When Cs substituting for Ba in Ba4O3 in P-43m (1 in 16) is calculated with DFT (r2SCAN), the lattice constant a is 6.079 Å, the mean distance from the doped site to its 3 nearest neighbours is 2.987 Å and the change in volume per atom is 0.877 %.
When substitutional barium on the strontium site in Ge1 P2 Sr1 in No. 122 (1 in 8) is calculated with DFT (r2SCAN), the lattice constant a is 6.991 Å, the lattice constant c is 8.034 Å, the mean distance from the doped site to its 4 nearest neighbours is 3.162 Å and the change in volume per atom is 0.947 %.
When Al4 As2 Ga3 Sb5 in No. 1 is calculated with DFT (r2SCAN), the lattice constant a is 4.262 Å, the lattice constant b is 7.372 Å and the lattice constant c is 12.77 Å.
When substitutional niobium on the aluminum site (site 3 of 5) in Al3 Ti1 in No. 139 (4.17% Nb) is calculated with DFT (r2SCAN), the lattice constant a is 3.884 Å, the lattice constant c is 33.26 Å, the mean distance from the doped site to its 12 nearest neighbours is 2.828 Å and the change in volume per atom is 0.723 %.
We ran DFT (PBEsol) on TaMnPt2 in I4/mmm and found that its lattice constant a is 3.859 Å and its lattice constant c is 7.898 Å.
When Ni substituting for Pt (site 2 of 4) in CaY3Pt8 in P3m1 (1 in 24) is calculated with DFT (r2SCAN), the lattice constant a is 5.422 Å, the lattice constant c is 8.756 Å, the mean distance from the doped site to its 6 nearest neighbours is 2.624 Å and the change in volume per atom is -0.792 %.
When substitutional tin on the aluminum site in Al1 Ge1 O5 Y1 in No. 55 (1 in 4) is calculated with DFT (r2SCAN), the lattice constant a is 7.238 Å, the lattice constant b is 8.496 Å, the lattice constant c is 5.733 Å, the mean distance from the doped site to its 6 nearest neighbours is 2.037 Å and the change in volume per atom is 4.091 %.
We ran DFT (r2SCAN) on ZrBi in P213 and found that its lattice constant a is 5.812 Å, its density is 10.16 g/cm³, its mean distance to the nearest neighbour is 3.015 Å and its shortest distance between two atoms is 3.015 Å.
When substitutional iodine on the sulfur site (site 1 of 2) in S2 Te1 Zn3 in No. 156 (12.5% I) is calculated with DFT (r2SCAN), the lattice constant a is 4.077 Å, the lattice constant c is 9.860 Å, the mean distance from the doped site to its 4 nearest neighbours is 2.870 Å and the change in volume per atom is 5.476 %.
We ran DFT (r2SCAN) on Ir2RhAl3 in P4/mmm and found that its lattice constant a is 2.987 Å and its lattice constant c is 8.965 Å.
When a (110) surface slab of Al1 Cu1 Mn1 Pt1 (about 11 Å thick) is calculated with DFT (PBEsol), the lattice constant a is 4.239 Å, the lattice constant b is 5.995 Å, the mean distance to the nearest neighbour is 2.554 Å and the height between the outermost atoms is 8.707 Å.
When P substituting for O (next to 1 Nb) in Li2TaNbO6 in Pmm2 (1 in 18) is calculated with DFT (PBEsol), the lattice constant a is 3.835 Å, the lattice constant b is 7.768 Å, the lattice constant c is 4.303 Å, the mean distance from the doped site to its nearest neighbour is 2.361 Å and the change in volume per atom is 3.730 %.
When substitutional titanium on the tungsten site (next to 4 Ag, 4 Al and 4 Cu) in Ag2 Al3 Cu1 W2 in No. 99 (1 in 8) is calculated with DFT (r2SCAN), the lattice constant a is 3.799 Å, the lattice constant c is 8.430 Å, the mean distance from the doped site to its 12 nearest neighbours is 2.769 Å and the change in volume per atom is 0.404 %.
We ran DFT (r2SCAN) on substitutional germanium on the indium site in Al1 In1 P2 in No. 122 (1 in 8) and found that its lattice constant a is 5.682 Å, its lattice constant c is 11.24 Å, its mean distance from the doped site to its 4 nearest neighbours is 2.468 Å and its change in volume per atom is -0.806 %.
When Ge2 Si1 Ti3 Zr3 in No. 157 is calculated with DFT (r2SCAN), the lattice constant a is 7.045 Å and the lattice constant c is 3.758 Å.
When Sn substituting for Ge in Ti4Co7Ge6 in Im-3m (1 in 12) is calculated with DFT (r2SCAN), the lattice constant a is 7.632 Å, the mean distance from the doped site to its 5 nearest neighbours is 2.508 Å and the change in volume per atom is 1.641 %.
When Sn substituting for In (8-fold site) in InAlAs2 in Amm2 (1 in 12) is calculated with DFT (r2SCAN), the lattice constant a is 16.10 Å, the lattice constant b is 5.308 Å, the lattice constant c is 5.974 Å, the mean distance from the doped site to its 8 nearest neighbours is 3.073 Å and the change in volume per atom is 0.246 %.
We ran DFT (r2SCAN) on As2 La1 Zn2 in No. 164 and found that its lattice constant a is 4.293 Å, its lattice constant c is 6.896 Å, its density is 6.330 g/cm³, its mean distance to the nearest neighbour is 2.655 Å and its shortest distance between two atoms is 2.539 Å.
When substitutional ruthenium on the vanadium site in L12 VCo3 (1 in 8) is calculated with DFT (r2SCAN), the lattice constant a is 3.482 Å, the mean distance from the doped site to its 12 nearest neighbours is 2.460 Å and the change in volume per atom is 0.552 %.
When substitutional silicon on the gallium site (site 1 of 3) in Ga4 Ir3 Pt1 Sr2 in No. 115 (1 in 16) is calculated with DFT (r2SCAN), the lattice constant a is 4.296 Å, the lattice constant c is 10.30 Å, the mean distance from the doped site to its 4 nearest neighbours is 2.404 Å and the change in volume per atom is -0.345 %.
We ran DFT (r2SCAN) on As2 B1 In2 P1 in No. 44 and found that its lattice constant a is 3.850 Å, its lattice constant b is 3.898 Å and its lattice constant c is 17.66 Å.
We ran DFT (r2SCAN) on substitutional tin on the arsenic site in As1 Ge1 Sc4 Te2 in No. 10 (1 in 4) and found that its lattice constant a is 6.975 Å, its lattice constant b is 4.023 Å, its lattice constant c is 7.092 Å, its mean distance from the doped site to its 6 nearest neighbours is 2.842 Å and its change in volume per atom is 1.595 %.
We ran DFT (r2SCAN) on wurtzite-derived Mg2PN3 and found that its lattice constant a is 9.711 Å, its lattice constant b is 5.645 Å and its lattice constant c is 4.692 Å. Experimentally, it has a = 9.705 Å (powder X-ray diffraction, on the paper's own axes).
When substitutional selenium on the phosphorus site in Ba2 P1 in No. 64 (1 in 8) is calculated with DFT (PBEsol), the lattice constant a is 4.562 Å, the lattice constant b is 7.829 Å, the lattice constant c is 15.97 Å, the mean distance from the doped site to its 6 nearest neighbours is 3.218 Å and the change in volume per atom is -0.788 %.
We ran DFT (r2SCAN) on CaAg2GeF8 in Cmmm and found that its lattice constant a is 7.397 Å, its lattice constant b is 7.554 Å and its lattice constant c is 6.683 Å.
When alpha-Bi2O3 in No. 14 is calculated with DFT (PBEsol), the lattice constant a is 5.856 Å, the lattice constant b is 8.080 Å, the lattice constant c is 7.411 Å, the density is 9.540 g/cm³, the mean distance to the nearest neighbour is 2.174 Å and the β of the conventional cell is 112.3 °. In experiments on Bi2O3 (P21/c), a = 5.849, b = 8.166, c = 7.51 Å (monoclinic alpha, P21/c setting, on the paper's own axes) and the density is 9.371 g/cm³ (α (bismite), 298 K, X-ray density).
We ran DFT (r2SCAN) on substitutional mercury on the gold site (site 3 of 4) in Au9 Cu1 In2 in No. 123 (1 in 18) and found that its lattice constant a is 4.206 Å, its lattice constant c is 12.11 Å, its mean distance from the doped site to its 12 nearest neighbours is 2.990 Å and its change in volume per atom is 1.187 %.
We ran DFT (r2SCAN) on substitutional scandium on the yttrium site in Ir4 Sr1 Y1 in No. 216 (1 in 4) and found that its lattice constant a is 7.593 Å, its mean distance from the doped site to its 16 nearest neighbours is 3.139 Å and its change in volume per atom is -0.781 %.
We ran DFT (r2SCAN) on Au2 Cu1 Pd2 in No. 12 and found that its lattice constant a is 8.856 Å, its lattice constant b is 3.875 Å, its lattice constant c is 8.936 Å and its β of the conventional cell is 90.38 °.
We ran DFT (r2SCAN) on substitutional iridium on the platinum site in Cu3Au-type VPt3 (1 in 24) (remark: doubtful) and found that its lattice constant a is 3.894 Å, its mean distance from the doped site to its 12 nearest neighbours is 2.734 Å and its change in volume per atom is -0.348 %.
We ran DFT (r2SCAN) on B2 C1 Lu1 in No. 55 and found that its lattice constant a is 6.665 Å, its lattice constant b is 6.770 Å and its lattice constant c is 3.574 Å. In the lab, B2 C1 Lu1 (Pbam) shows a = 6.743 Å (single-crystal and powder X-ray diffraction, on the paper's own axes).
We ran r2SCAN+D3(BJ) on substitutional arsenic on the selenium site (site 2 of 4) in Mo3 Nb1 Se8 in No. 187 (1 in 24) and found that its lattice constant a is 3.346 Å, its lattice constant c is 25.66 Å, its mean distance from the doped site to its 3 nearest neighbours is 2.528 Å and its change in volume per atom is -0.508 %.